First-principles data

LiGeBO4 in I-4; r2SCAN+rVV10; frequency of the lowest Γ-point optical mode: 243 1/cm; frequency of the highest optical mode at the Γ point (LO–TO splitting included): 1100 1/cm
barium bismuth antimonide (Ba3Bi5Sb4) in P4/mmm; r2SCAN+rVV10; crystal density: 8.39 g/cm^3; energy relative to the most stable decomposition products: 122 meV per atom; cohesive energy E_c: 3.09 eV/atom; density of states at the Fermi energy: 0.53 per eV per atom
lithium tin sulfide (Li4SnS4) in Pnma; DFT-r2SCAN; magnetic moment: 0.00 μ_B/atom
intermetallic Sr6PdCd2 in P-62m; DFT-r2SCAN; formation enthalpy: -0.28 eV/atom
zirconium beryllium phosphide (ZrBe2P2) in P-3m1; DFT-r2SCAN; crystal density: 4.04 g/cm^3; energy relative to the most stable decomposition products: 102 meV per atom; cohesive energy E_c: 4.70 eV/atom; density of states at the Fermi energy: 0.26 per eV per atom
lithium barium phosphide (LiBaP) in P4/nmm, gap: G0W0, wavelength: 589, thickness: 100; an independent-particle absorption spectrum (r2SCAN+rVV10, shifted to G0W0's gap); calculated absorption onset relative to the band gap: 0.00 eV; real part of the complex refractive index at 589 nm: 3.00; optical anisotropy Δn (589 nm): 0.024
cesium lead niobium oxide (CsPb2Nb3O10) in Pmc21; DFT-r2SCAN; magnetic moment: 0.00 μ_B/atom
lanthanum indium aluminum hydride (La3InAl2H18) in P-3, temperature: 300, bands: hse06, carriers: holes, doping: 19; strained cells' levels (r2SCAN, without spin-orbit coupling); valence-band deformation potential: 1.0 eV
KZn2As2 in P-3m1; r2SCAN+rVV10; crystal density: 4.62 g/cm^3; energy relative to the most stable decomposition products: 57 meV per atom; cohesive energy E_c: 2.48 eV/atom; density of states at the Fermi energy: 0.46 per eV per atom
NaLiSO4 in I-4; DFT-r2SCAN; high-frequency dielectric constant: 2.24; frequency of the lowest-lying optical mode: 133 1/cm; frequency of the highest optical mode at the Γ point (LO–TO splitting included): 1201 1/cm; inverse effective dielectric constant (1/ε_∞ − 1/ε_0): 0.289
NaSnP in P63mc; DFT-r2SCAN; static dielectric constant: 14.1
thallium bismuth antimonide (TlBiSb) in P63/mmc; r2SCAN, intrinsic part, bands filled at 300 K; σ_SH (r2SCAN): 451 ħ/e S/cm; r²SCAN intrinsic SHC for a spin current polarized along its flow direction: 1 ħ/e S/cm
palladium telluride (Pd3Te4) in Pm-3m; DFT-PBEsol; formation enthalpy: -0.16 eV/atom
TbMnO3 in Cmcm; DFT-r2SCAN; volume per atom: 11.0 A^3/atom; vs lab value: TbMnO3 (Pnma): volume 11.49 Å³/atom (diffraction)
sodium thulium titanium oxide (NaTmTi2O6) in Pmn21; r2SCAN+rVV10; volume per atom: 10.7 A^3/atom
GeNF in Pca21; DD-RSH-CAM with spin-orbit coupling; calculated DD-RSH-CAM minimum direct gap minus fundamental gap: 0.00 eV
lithium strontium bismuth iodide (LiSrBi2I) in P4/nmm; DFT-r2SCAN; total solar absorptance of a smooth, flat surface: 35 %; −Re(ε)/Im(ε) at a wavelength of 633 nm: 3.31; R at 633 nm: 68 %; luminous transmittance in daylight (10 nm film): 81 %
GeP3 in R-3m; DFT-PBEsol; ω_log: 20.5 meV; clean-limit London penetration depth: 56 nm; clean-limit coherence length: 2029 nm; λ⟨ω²⟩: 291 meV²
strontium bismuth telluride (SrBi3Te4) in Pm-3m; DFT-r2SCAN; magnetic moment: 0.00 μ_B/atom
SnSeS in R-3m, temperature: 300; r2SCAN+rVV10; largest principal value of the r2SCAN BTE lattice thermal conductivity tensor at 300 K: 11.42 W/m·K; r2SCAN-BTE orientationally averaged lattice thermal conductivity at 300 K in the isotopically pure limit: 8.02 W/m·K; 4ph scattering rate Γ_4ph normalised by the total rate for heat-carrying modes at 300 K (BTE with r2SCAN force constants): 5 %; phonon MFP at 50% of cumulative κ_L at 300 K from the Boltzmann transport equation with r2SCAN: 39.6 nm
Ca2ZnWO6 in P21/c; DFT-r2SCAN; averaged effective mass of the heavier carrier type (electron or hole): 2.81 m_0; average effective mass m* of the heavier charge carrier relative to that of the lighter one: 1.25
BaZrTeS2 in P4/nmm; r2SCAN+rVV10; crystal density: 4.75 g/cm^3; cohesive energy E_c: 5.22 eV/atom
La3Ge4Br in P-4m2; r2SCAN+rVV10; formation enthalpy: -1.10 eV/atom
strontium zinc oxide (SrZnO2) in Pnma; r2SCAN+rVV10; position of the strongest Raman peak: 413 1/cm; Raman efficiency of the most intense line above 50 cm⁻¹: 28.5 10⁻⁹ per cm and steradian; total Raman scattering efficiency above 50 cm⁻¹ (excluding LO modes): 122.0 10⁻⁹ per cm and steradian; contribution of the strongest Raman mode to the total peak area above 50 cm⁻¹ (without longitudinal optical modes): 23 %; highest Γ-point phonon frequency without LO–TO splitting: 656 1/cm
strontium rhodium phosphide (SrRh2P2) in I4/mmm, compare: structure; BEEF-vdW against the same structure; BEEF-vdW excess energy over the more stable structure reported for the trial: 41 meV per atom
LiLaO(OH)2 in Fmmm; DFT-HSE06; formation enthalpy: -2.08 eV/atom
nickel zinc nitride (Ni3ZnN) in Cmcm; DFT-r2SCAN; formation enthalpy: -0.08 eV/atom
CaCuBO3 in P21/m; r2SCAN+rVV10; calculated Kane parameter E_p for the transition across the lowest direct bandgap: 0.01 eV
NbWO5(OH) in P1; DFT-HSE06; calculated E_g^dir: 3.44 eV; calculated energy gap including spin-orbit interaction: 3.39 eV
SiBr2 in Pnma; optB86b-vdW; magnetic moment: 0.00 μ_B/atom
intermetallic AuCd3 in Pm-3m; DFT-r2SCAN; calculated E_g: 0.00 eV
ordered GaSn0.5Si0.5S3 in P1; DFT-HSE06; calculated E_g: 3.48 eV